| Compound | Space group | System | Method | Bulk modulus B0 [GPa] | experimental value |
|---|---|---|---|---|---|
| NiAsTe | P213 | - | r2SCAN | 98 | - |
| Li2Lu2Y4N7 | R3m | - | r2SCAN | 150 | - |
| cubic perovskite SrCuO3 | - | - | r2SCAN | 150 | - |
| HfSnO4 | Pmn21 | - | r2SCAN | 217 | - |
| NaLiBeF4 | I-4 | - | r2SCAN | 32 | - |
| DyMnNi4 | F-43m | - | r2SCAN | 149 | - |
| Li2PtH3 | Immm | - | r2SCAN | 52 | - |
| lead hafnate (PbHfO3) | R3c | - | r2SCAN | 95 | PbHfO3 (orthorhombic perovskite, Pbam): bulk modulus = 142 GPa |
| gaudefroyite (Ca4Mn3O3(BO3)3(CO3)) | - | - | r²SCAN+U | 114 | - |
| ordered Hf0.5Zr0.5Au2 | P4/mmm | spin-paired calculation | r2SCAN | 164 | - |
| Pb2PoTe | I41/amd | - | r²SCAN+rVV10 | 43 | - |
| GeTe | Pnma | - | r²SCAN+D4 | 23 | GeTe (R3m): bulk modulus = 36.7 GPa (resonant ultrasound spectroscopy at room temperature) |
| TiV6O8F6 | C2/m | - | r2SCAN | 116 | - |
| Ba3CrO5 | P4/ncc | - | r²SCAN+U | 65 | - |
| vanadium disilicide (VSi2) | Fddd | - | r2SCAN | 185 | VSi2 (P6222): bulk modulus = 167.2 GPa (single crystal, Hill average of measured single-crystal elastic constants) |
| K4Hf2(O2)F10 | C2/m | - | r²SCAN+rVV10 | 49 | - |